Calculated properties

With r2SCAN, we obtain for Ru2Si [Pnma, orthorhombic] a net magnetization of 0.00 μB per atom.
Calculations on NaLuS2 [R-3m] with r2SCAN yield a net magnetization of 0.00 μB per atom.
Calculations on a (112) slab of D022 Ni3V with learned potential, on a structure that it relaxed and DFT didn't yield a H adsorption energy from a machine-learned potential (structure relaxed with the same potential) of -0.67 eV, an adsorption energy E_ads of OH (structure optimized and energy computed with a machine-learning interatomic potential) of -0.93 eV and an adsorption energy difference E_ads(H) − E_ads(OH) from MLIP relaxations of 0.26 eV.
With r2SCAN, we obtain for Co2IY2 [R-3m, rhombohedral] (remark: the magnetic order is undecided) a net magnetization of 0.00 μB per atom.
With r²SCAN+rVV10, we obtain for AcGeIr [P4/nmm, tetragonal] a D_calc of 11.30 g/cm^3, a cohesive energy of 5.93 eV atom⁻¹ and a density of states at the Fermi level of 0.146 per eV per atom.
With r²SCAN+rVV10, we obtain for Ca3S7Sn4 [Imm2, orthorhombic] an average volume per atom of 23.7 Å^3/atom.
Calculations on LaSbSc [P4/nmm, tetragonal] with r²SCAN+rVV10 yield a formation energy of -1.03 eV atom⁻¹.
Calculations on 12R-I2Pb with r²SCAN+rVV10 yield a formation energy of -0.73 eV atom⁻¹. Measurements on I2Pb (trigonal, P-3m1) find a formation enthalpy of -175.5 kJ/mol, or -0.6063 eV/atom (298 K).
Calculations on ThB4 [P4/mbm] with PBE yield an average volume per atom of 10.8 Å^3/atom. Measurements on it find a volume of 10.83 Å³/atom (diffraction).
Calculations on LiPtBi [P4/nmm] with r²SCAN+rVV10 yield a D_calc of 12.10 g/cm^3, a cohesive energy of 3.86 eV atom⁻¹ and a density of states at the Fermi level of 0.383 per eV per atom.
With r2SCAN, we obtain for Al3Cs2F12Li [R-3m, rhombohedral] an average volume per atom of 13.6 Å^3/atom. Experiment gives it a volume of 13.71 Å³/atom (diffraction).
Calculations on INi2Y2 [P-6m2, hexagonal] with r²SCAN+rVV10 (remark: the magnetic order is undecided) yield a net magnetization of 0.12 μB per atom.